DFT results

We ran PBEsol on Ba3Sn5 in No. 63 (+1% biaxial strain in the (001) plane) and found that its volume is 34 Å³/atom. In experiments on unstrained Ba3Sn5 (Cmcm), the volume is 34.51 Å³/atom (diffraction).

We ran HSE06+D3 on C2N2 in No. 61 (-2% biaxial strain in the (001) plane) and found that its volume is 17 Å³/atom.

We ran PBEsol on La2O3 in No. 62 (-1% biaxial strain in the (100) plane) and found that its volume is 15 Å³/atom. In experiments on unstrained La2O3 (Ia-3), the volume is 18.62 Å³/atom (diffraction).

When CsNa2TaSe3O in No. 8 is calculated with PBEsol, the volume is 28 Å³/atom.

We ran PET-MAD-S 1.6+D3(BJ) (machine-learned potential) on C4H8N2O2Se in No. 2 (-0.5% biaxial strain in the (010) plane) and found that its volume is 10 Å³/atom.

We ran HISS on V6WFe in Amm2 (+0.5% biaxial strain in the (001) plane) and found that its volume is 13 Å³/atom.

We ran MS-PBEl on CaAgAs in No. 186 (remark: doubtful: this method may have relaxed the cell to another structure than the given one) and found that its volume is 23 Å³/atom. In the lab, CaAgAs (P-62m) shows a volume of 21.32 Å³/atom (diffraction).

We ran PET-OMat-S (machine-learned potential) on Fe2Co7 in No. 189 and found that its volume is 11 Å³/atom.